Calculations on TlNbO3 in No. 99 with r2SCAN+rVV10 yield a volume of 15 Å³ per atom.

Calculations on Cu2(HCO3)(NO3)3 in P-1 with r2SCAN+U+rVV10 yield a volume of 11 Å³ per atom.

Calculations on HfAuGa2 in P4/mmm with r2SCAN meta-GGA yield a volume of 17 Å³ per atom.

When Rb2CaH4 (I4/mmm) is measured, the volume is 21.43 Å³/atom (diffraction). With r2SCAN meta-GGA, we obtain for Rb2CaH4 in No. 139 a volume of 21 Å³ per atom.

Calculations on Sr3Ti4O11 in No. 66 with r2SCAN+U yield a volume of 12 Å³ per atom.

Calculations on Mo2B9P13 in R3m with r2SCAN meta-GGA yield a volume of 13 Å³ per atom.

With r2SCAN+rVV10, we obtain for Ac6PtI10 in No. 2 a volume of 46 Å³ per atom.

Measurements on Ti2Sn (P63/mmc) find a volume of 17.81 Å³/atom (diffraction). With r2SCAN meta-GGA, we obtain for Ti2Sn in No. 194 a volume of 18 Å³ per atom.

With r2SCAN+rVV10, we obtain for HoErTaB6 in No. 183 a volume of 11 Å³ per atom.

With r2SCAN meta-GGA, we obtain for LiY4Si3 in I4/mcm a volume of 23 Å³ per atom.

With HSE06 hybrid DFT, we obtain for AgAlGeS4 in No. 82 a volume of 22 Å³ per atom.

With r2SCAN meta-GGA, we obtain for InTaN2 in P4/nmm a volume of 15 Å³ per atom.

Calculations on Mg12TiV5O18 in No. 12 with r2SCAN+U yield a volume of 10 Å³ per atom.

Experiment gives Fe5Si3 (P63/mcm) a volume of 11.58 Å³/atom (diffraction). With r2SCAN meta-GGA, we obtain for xifengite (Fe5Si3) a volume of 11 Å³ per atom.

With r2SCAN meta-GGA, we obtain for Zn3In2O6 in No. 160 a volume of 13 Å³ per atom.

Calculations on BaRu2Ga9 in No. 191 with r2SCAN meta-GGA yield a volume of 19 Å³ per atom.

With r2SCAN+U+rVV10, we obtain for NaCo2O4 in No. 11 a volume of 11 Å³ per atom.

Calculations on NiVO4 in No. 2 with r2SCAN+U yield a volume of 10 Å³ per atom.

With r2SCAN+rVV10, we obtain for TlAcTe2 in No. 166 a volume of 40 Å³ per atom.

Calculations on In2SnO5 in No. 15 with HSE06 hybrid DFT yield a volume of 13 Å³ per atom.

In the lab, VO2 (P21/c) shows a volume of 9.84 Å³/atom (diffraction). With r2SCAN meta-GGA, we obtain for VO2 in No. 102 a volume of 10 Å³ per atom.

With r2SCAN meta-GGA, we obtain for Cd3Ga2S6 in No. 43 a volume of 23 Å³ per atom.

With r2SCAN meta-GGA, we obtain for Ba8Ta16O31 in No. 139 a volume of 14 Å³ per atom.

With r2SCAN+rVV10, we obtain for Cs4RbBiNbO3 in No. 14 a volume of 37 Å³ per atom.